{"formula": "rock-salt chromium monocarbide", "xc": "SevenNet-0 (machine-learned potential)", "mean atomic volume [Å^3/atom]": 8.6}
{"formula": "In3GaAs3Sb", "sg": "Pm", "xc": "SOGGA11", "mean atomic volume [Å^3/atom]": 29.0}
{"formula": "CsH2I", "sg": "Pmmn", "xc": "PET-MAD-S 1.6+D3(BJ) (machine-learned potential)", "mean atomic volume [Å^3/atom]": 30.5}
{"formula": "rhombohedral LaNiCuGa", "sg": "R3m, #160", "case": "+1.5% uniaxial deformation along [1-100]", "xc": "DFT (r2SCAN)", "mean atomic volume [Å^3/atom]": 19.0}
{"formula": "monoclinic SbN2S2", "sg": "C2/m, #12", "xc": "DFT (LDA)", "mean atomic volume [Å^3/atom]": 21.3}
{"formula": "cubic TiNbVW", "sg": "F-43m, #216", "case": "ε_biax = +0.75% in the (001) plane", "xc": "DFT (r2SCAN)", "mean atomic volume [Å^3/atom]": 16.0}
{"formula": "vacancy-ordered double perovskite rubidium hexabromostannate(IV)", "sg": "Fm-3m, #225", "case": "ε_biax = +0.75% in the (001) plane", "xc": "DFT (r2SCAN)", "mean atomic volume [Å^3/atom]": 34.8}
{"formula": "hexagonal Zr4AuInN2", "sg": "P-6m2, #187", "xc": "DFT-PBEsol", "mean atomic volume [Å^3/atom]": 16.6}
{"formula": "tetragonal ordered ZrIn0.5Al0.5", "sg": "P4/mmm, #123", "xc": "HISS", "mean atomic volume [Å^3/atom]": 20.5}
{"formula": "trigonal MoSiGe", "sg": "P3_212, #153", "xc": "DFT (r2SCAN)", "mean atomic volume [Å^3/atom]": 14.1}
{"formula": "hexagonal titanium(IV) telluride (TiTe2)", "sg": "P6_3/mmc, #194", "experiment": "TiTe2 (P-3m1): volume 26.76 Å³/atom (diffraction)", "xc": "DFT (LDA)", "mean atomic volume [Å^3/atom]": 24.5}
{"formula": "monoclinic BaSr2NiS3O", "sg": "C2/c, #15", "xc": "hybrid DFT (HSE06)", "mean atomic volume [Å^3/atom]": 24.9}